Calculated properties

[PBE+D3(BJ)] Mg6P2SbAs (C2/m): cell volume per atom = 22.9 Å³/atom
[GGA-PBE] A15 Nb3Pb: cell volume per atom = 19.3 Å³/atom; vs lab value: volume 18.30 Å³/atom (diffraction)
[LDA] Cd3HgSTe3 (R3m): cell volume per atom = 30.8 Å³/atom
[GFN1-xTB (tight binding)] Al3As5GaIn (No. 8): cell volume per atom = 22.8 Å³/atom
[PET-OMAD-S (machine-learned potential)] Ag2LaMg (No. 225): cell volume per atom = 23.3 Å³/atom
[GGA-PBEsol] CrCuSe2 (No. 160): cell volume per atom = 18.4 Å³/atom; vs lab value: volume 18.89 Å³/atom (diffraction)
[PET-MAD-S 1.6+D3(BJ) (machine-learned potential)] Al4As3P (No. 215): cell volume per atom = 22.0 Å³/atom
[PET-OMat-S (machine-learned potential)] Hf4Nb2C3N3 (Pm): cell volume per atom = 11.8 Å³/atom